Simulation summary

Task: estimate the DFT (r2SCAN) result for CdI2-type nickel ditelluride.
Answer: ρ(300 K) 26.0 μΩ cm

Q: What does PBEsol + SOC give for D019 MoIr₃?
A: The ρ(300 K) is 16.0 μΩ cm.

Q: What does DFT (r2SCAN) give for ruthenium monosilicide (#71)?
A: The ρ(300 K) is 20.0 μΩ cm.

Q: What does PBEsol + SOC give for ScPt5Si (P4/mmm)?
A: The ρ(300 K) is 14.0 μΩ cm.

Task: estimate the DFT (r2SCAN) result for Ta₂Te₃ (#12).
Answer: ρ(300 K) 220.0 μΩ cm

Q: What does DFT (r2SCAN) give for Cu3Ag (P4/nmm)?
A: The ρ(300 K) is 2.5 μΩ cm.

Task: estimate the DFT (r2SCAN) result for SrPdIn (Pnma).
Answer: ρ(300 K) 25.0 μΩ cm

Task: estimate the PBEsol + SOC result for Li3Pb (Fm-3m).
Answer: ρ(300 K) 22.0 μΩ cm

Task: estimate the DFT (r2SCAN) result for CsCl-type LuCd (#221).
Answer: ρ(300 K) 15.0 μΩ cm

Q: What does PBEsol + SOC give for SrZnSn (#194)?
A: The ρ(300 K) is 73.0 μΩ cm.

Q: What does DFT (PBEsol) give for GdNiAl4 (Cmcm)?
A: The ρ(300 K) is 21.0 μΩ cm.

Q: What does DFT (PBEsol) give for MnAu (#123)?
A: The ρ(300 K) is 21.0 μΩ cm.

Q: What does DFT (r2SCAN) give for HfAuGa (#187)?
A: The ρ(300 K) is 53.0 μΩ cm.

Q: What does DFT (r2SCAN) give for fluorite-type AuIn₂?
A: The ρ(300 K) is 7.8 μΩ cm.
In experiments on AuIn2 (Fm-3m), the resistivity is 6.3 μΩ cm (273 K).

Q: What does DFT (r2SCAN) give for Sr₃Ag₂In₄ (#12)?
A: The ρ(300 K) is 38.0 μΩ cm.

Task: estimate the DFT (r2SCAN) result for Nb₃Rh (#223).
Answer: ρ(300 K) 32.0 μΩ cm

Task: estimate the DFT (r2SCAN) result for LaIrGe (#109).
Answer: ρ(300 K) 86.0 μΩ cm

Task: estimate the DFT (r2SCAN) result for V4GaC3 (P63/mmc).
Answer: ρ(300 K) 33.0 μΩ cm

Task: estimate the DFT (r2SCAN) result for L12 ZrIr₃.
Answer: ρ(300 K) 9.4 μΩ cm

Task: estimate the DFT (r2SCAN) result for HfMoAs (#189).
Answer: ρ(300 K) 64.0 μΩ cm

Task: estimate the PBEsol + SOC result for iridium ditelluride (#12).
Answer: ρ(300 K) 31.0 μΩ cm
As measured, it has a resistivity of 120 μΩ cm (polycrystal, 300 K, PPMS resistivity).

Task: estimate the DFT (PBEsol) result for manganese monogermanide (#191).
Answer: ρ(300 K) 23.0 μΩ cm

Q: What does DFT (r2SCAN) give for VGaAl2 (I4/mmm)?
A: The ρ(300 K) is 20.0 μΩ cm.

Q: What does DFT (PBEsol) give for ZrFePd₆ (#123)?
A: The ρ(300 K) is 11.0 μΩ cm.